Calculated properties

We ran MACE-MPA-0 (machine-learned potential) on LuNbO4 (P-4m2, No. 115) and found that its V/N is 11.3 Å3/atom.

We ran rSCAN on GeSnO3 (Pm-3m, No. 221) and found that its V/N is 12.9 Å3/atom.

When NiAl3 (R-3m) (-0.75% uniaxial strain along [0001]) is calculated with PBE, the V/N is 14.5 Å3/atom.

We ran PBEsol on La2In (P63/mmc) and found that its V/N is 31.0 Å3/atom.

We ran r2SCAN on CoNi3Si8 (P4/mmm) and found that its V/N is 12.7 Å3/atom.

When Hf4Zr2CS5 (Cm, No. 8) is calculated with r2SCAN, the V/N is 16.8 Å3/atom.

In the lab, ZnGeN2 (Pna21) shows a volume of 11.40 Å³/atom (diffraction). When beta-NaFeO2-type ZnGeN2 is calculated with PET-OMat-S (machine-learned potential), the V/N is 11.7 Å3/atom.

We ran PBEsol on LiLaW2O8 (I-4) (-2% biaxial strain in the (001) plane) and found that its V/N is 12.8 Å3/atom.